Crystal & Space group & System & Method & Remark & Result & experiment \\
\hline
CsBi$_{2}$F$_{7}$ & Cmmm & (100) surface plane, 14.5 Å film & HSE06 hybrid DFT & - & E$_{vac}$ − E$_{VBM}$ 7.30 eV & - \\
ordered Ga$_{0.875}$Al$_{0.125}$As$_{0.875}$Sb$_{0.125}$ & R3m & neutral Ga-site vacancy (V$_\text{Ga}$) (site 4 of 7), 48-atom cell & HSE06 hybrid DFT & doubtful & cell spin magnetic moment 1 μ_B; maximum local spin moment 0.269 μ_B & - \\
ZrCuSiP & P4/nmm & - & DFT (PBEsol) & doubtful & density of states within about 0.4 eV of the Fermi energy 0.175 states/eV per atom & - \\
SrTiSb$_{2}$ & R$\bar{3}$m & (11$\bar{2}$0) surface plane, 8.2 Å film & WC & - & CBM depth below vacuum 3.40 eV & - \\
wurtzite ZnO & P63mc & - & GW (G₀W₀@r²SCAN) & - & calculated maximum gap around the Fermi energy 2.432 eV; calculated energy gap between occupied and unoccupied states 2.432 eV & band gap = 3.4 eV \\
Pd$_{2}$B & Pnnm & (110) surface plane, 13.8 Å film & r²SCAN+SOC & doubtful: it includes the strain energy of another functional's geometry & surface energy γ 1.45 J/m² & - \\
Ni$_{6}$Zn$_{2}$C & Fm$\bar{3}$m & - & HSE06 hybrid DFT & - & density of states within about 0.2 eV of the Fermi energy 0.101 states/eV per atom & - \\
AgCu$_{5}$ & Cmmm & (010) surface plane, 10.9 Å film & HSE06 hybrid DFT & doubtful & density of states within about 0.2 eV of the Fermi energy 0.195 states/eV per atom & - \\
Bi$_{2}$OS$_{2}$ & P4/nmm & - & HSE06+D3(BJ) & - & calculated maximum gap around the Fermi energy 1.153 eV; calculated energy gap between occupied and unoccupied states 1.153 eV & band gap = 0.99 eV (tetragonal layered, CeOBiS2 type, powder, diffuse reflectance) \\
HfRuPtSi$_{2}$ & I$\bar{4}$m2 & neutral Hf-on-Ru antisite defect (Hf$_\text{Ru}$), 45-atom cell & r2SCAN meta-GGA & - & average nearest-neighbor outward relaxation at the defect site 0.208 angstrom; largest host-atom relaxation distance 0.208 angstrom & - \\
3C-carborundum & F$\bar{4}$3m & Mn incorporated on the Si sublattice (Mn$_\text{Si}$), 1 in 16 & r²SCAN+rVV10 & - & cell spin magnetic moment 3 μ_B; maximum local spin moment 2.780 μ_B & - \\
TaPt & - & (110)-oriented slab, about 9 Å thick ({11-22} on the underlying hexagonal axes), with Cu for the outermost Pt & r2SCAN meta-GGA & - & work function 4.35 eV & - \\
ordered Ga$_{0.4}$Al$_{0.6}$P$_{0.2}$As$_{0.8}$ & R3m & - & r2SCAN meta-GGA & - & formation energy from the elements -0.57 eV atom⁻¹ & - \\
Mg2Si & Fm-3m & Zr substituting for Mg, 1 in 32 & DFT (PBEsol) & doubtful & cell spin magnetic moment 0.143 μ_B; maximum local spin moment 0.021 μ_B & - \\
Mg$_{2}$MnIr$_{5}$B$_{2}$ & P4/mbm & - & r²SCAN+rVV10 & not the ground state & density of states within about 0.4 eV of the Fermi energy 0.358 states/eV per atom; electron spin polarization in an energy window around E$_{F}$ 23.34 %; maximum local spin moment 3.490 μ_B & - \\
MoPt$_{2}$Si$_{3}$ & Pmc2$_{1}$ & - & MS0 & - & formation energy from the elements -0.54 eV atom⁻¹ & - \\
TiCoAl & I4mm & (100) surface plane, 4.2 Å film & BEEF-vdW & doubtful: it includes the strain energy of another functional's geometry & surface energy γ 2.37 J/m² & - \\
Hf6NS & P-31c & - & v2-sregTM & - & density of states within about 0.4 eV of the Fermi energy 0.502 states/eV per atom & - \\
Rh$_{3}$CoGa$_{4}$ & P4/mmm & (110) surface plane, 10.5 Å film & r2SCAN meta-GGA & doubtful & net spin moment 0.04 μB per atom & - \\
SmBi$_{2}$O$_{4}$Cl & P4/mmm & Si incorporated on the Bi sublattice (Si$_\text{Bi}$), 1 in 8 & DFT (PBEsol) & - & density of states within about 0.4 eV of the Fermi energy 0.726 states/eV per atom; electron spin polarization in an energy window around E$_{F}$ 96.75 %; cell spin magnetic moment 20.77 μ_B; maximum local spin moment 5.064 μ_B & - \\
CuIn & I4/m & (100) surface plane, 9.4 Å film & DFT (PBEsol) & - & density of states within about 0.2 eV of the Fermi energy 0.427 states/eV per atom & - \\
ordered BaAg$_{2}$Sn$_{0.5}$Ge$_{1.5}$ & P$\bar{4}$m2 & neutral Ag-site vacancy (V$_\text{Ag}$) (site 3 of 3), 40-atom cell, from the pure elements & rVV10 & doubtful: it includes the strain energy of another functional's geometry & E$_{f}$ 0.55 eV & - \\
stannite Cu2ZnGeS4 & I-42m & Ni substituting for Cu, 1 in 10 & r²SCAN+rVV10 & - & cell spin magnetic moment 1 μ_B; maximum local spin moment 0.751 μ_B & - \\
Fe$_{4}$PtNi & - & (110)-oriented slab, about 8 Å thick (on the ordered crystal's own axes) & DFT (PBEsol) & - & length of lattice vector a 4.298 angstrom; b 8.041 angstrom; mean nearest-neighbour distance 2.460 angstrom; vertical distance between the top and bottom atoms 6.336 angstrom & - \\
CsTlBr$_{2}$ & R$\bar{3}$m & Te incorporated on the Br sublattice (Te$_\text{Br}$), 1 in 14 & SCAN+rVV10 & doubtful: it includes the strain energy of another functional's geometry & substitutional energy 3.02 eV & - \\
dinickel orthosilicate spinel & - & - & PBEsol+SOC & - & maximum local spin moment 1.552 μ_B; largest single-atom μ$_{orb}$ (magnitude) 0.142 μ_B & Ni2SiO4 (Pnma): ordered moment = 2.03 μB (for Ni, 2 K, neutron powder diffraction) \\
SrZn & - & (001)-oriented slab, about 12 Å thick, with Si for the outermost Zn & optB88-vdW & doubtful: the cells may differ in a second way, such as a distortion that only some of them made, so their differences needn't come from the stated change & work function 0.83 eV & - \\
Au14CuGe & Amm2 & neutral Ge-on-Au antisite (site 4 of 7), 32-atom cell, from the pure elements & DFT (PBEsol) & - & E$_{f}$ 0.16 eV & - \\
Nb4C5 & I4/m & - & r2SCAN meta-GGA & - & density of states within about 0.4 eV of the Fermi energy 0.374 states/eV per atom & - \\
Ta$_{3}$Ga$_{2}$N & P4$_{1}$32 & - & r2SCAN meta-GGA & - & formation energy from the elements -0.62 eV atom⁻¹ & - \\
Hf$_{5}$C$_{4}$N & I4/m & (001) surface plane, 9.2 Å film & HSE03 & - & density of states within about 0.2 eV of the Fermi energy 0.129 states/eV per atom & - \\
Mg$_{6}$Y$_{3}$ScCo$_{4}$ & Cm & - & r²SCAN+rVV10 & - & calculated E$_{gap}$ 0.00 eV & - \\